- KBiSn₂O₆ in P4/mmm: DFT-PBEsol mean atomic volume 13 A^3/atom
- W₃MoO₁₂ in P4mm, ε_biax = +1.5% in the (001) plane: PET-MAD-S 1.6 (machine-learned potential) mean atomic volume 14 A^3/atom
- T2-MgAl₂C₂: revPBE+D3(BJ) mean atomic volume 11 A^3/atom [lab value: volume 11.49 Å³/atom (298 K, diffraction)]
- Zr₃VO₈ in Pm3̄m, under 4 GPa pressure: DFT (r2SCAN) mean atomic volume 10 A^3/atom
- W₃MoS₂Se₆ in P3m1, under uniaxial strain of +1.2% in the [112̄0] direction: PET-OMat-S+D3(BJ) (machine-learned potential) mean atomic volume 19 A^3/atom
- SbAlPAs in Pmm2: DFT-PBEsol mean atomic volume 21 A^3/atom
- galena (PbS) in Fm3̄m: DFT (LDA) mean atomic volume 25 A^3/atom [lab value: volume 26.06 Å³/atom (250 K, diffraction)]
- Ga₃PAs₂ in P3m1: PET-OMAD-S (machine-learned potential) mean atomic volume 22 A^3/atom
- AuAg₈In₂Sb in Amm2, ε_biax = -1.6% in the (001) plane: DFT-PBE mean atomic volume 19 A^3/atom
- GeSi₃O₈ in C2/m, ε_biax = -1.6% in the (001) plane: rigid-ion Morse (force field) mean atomic volume 8 A^3/atom
- NiAl₄ in C2/m, under 5 GPa pressure: EAM (force field) mean atomic volume 14 A^3/atom
- Ga₂PSb in P4̄m2: PBEsol+D3(BJ) mean atomic volume 24 A^3/atom